Calculated properties

face-centered cubic hafnium | DFT (PBEsol) | volume: 21.5 Å³ per atom [experimental value: Hf (P63/mmc): volume 22.35 Å³/atom (diffraction)]
vacancy-ordered double perovskite cesium hexachlorostannate | DFT (r2SCAN) | volume: 31.8 Å³ per atom [experimental value: volume 30.78 Å³/atom (diffraction)]
Ag1 Cu2 Sn1 (space group P-6m2) | DFT (PBEsol) | volume: 17.3 Å³ per atom
zincblende cadmium telluride (space group F-43m) | DFT-LDA | volume: 32.6 Å³ per atom [experimental value: volume 34.01 Å³/atom (diffraction)]
Ni1 Sb1 Y1 (space group F-43m) | DFT-LDA | volume: 19.9 Å³ per atom [experimental value: volume 20.96 Å³/atom (diffraction)]
C2 Hf1 Nb1 (space group R-3m) | DFT (PBE) | volume: 11.7 Å³ per atom
cuprite cuprous oxide | SevenNet-l3i5 (machine-learned potential) | volume: 13.1 Å³ per atom [experimental value: volume 12.96 Å³/atom (diffraction)]
C1 P2 Sr1 (space group R-3m) | DFT (r2SCAN) | volume: 30.8 Å³ per atom